DFT results

## Cd$_{2}$O$_{4}$V (C2/m, No. 12)
r2SCAN results
highest Γ-point phonon frequency of the simulation cell: 706.0 cm⁻¹
largest local magnetic moment (spin contribution): 0.871 μB

## NaSr2LaSe4 (P2/m)
r2SCAN results
ε(0): 12.9

## PdRu$_{7}$ (Im$\bar{3}$m, No. 229), in the unit cell of Fe$_{7}$Pd
r²SCAN+SOC results
D(E) averaged from about 0.2 eV below to about 0.2 eV above E$_{F}$: 1.495 states/eV per atom

## TiRuNiZn (Pmmm), on the lattice of ScRuNiZn
LDA results
Fermi-surface average of v$_{F}$: 3.395 10⁵ m/s
largest local magnetic moment (spin contribution): 0.000 μB

## ordered NbAs$_{0.25}$P$_{0.75}$ (Pmm2, No. 25)
PET-MAD-S 1.6 (machine-learned potential) results
average volume per atom: 16.4 Å³/atom

## TiPtAuZn (I-4m2)
r2SCAN results
calculated E$_{gap}$: 0.00 eV

## Mg2Y3Sc (P4/mmm)
PBEsol results
average volume per atom: 26.9 Å³/atom

## Ruddlesden-Popper Ba2ZrO4 (I4/mmm), -4.5% biaxial strain in the (001) plane
SevenNet-l3i5+D3(BJ) (machine-learned potential) results
average volume per atom: 16.2 Å³/atom
lab value: unstrained Ba2ZrO4 (I4/mmm): volume 17.16 Å³/atom (diffraction)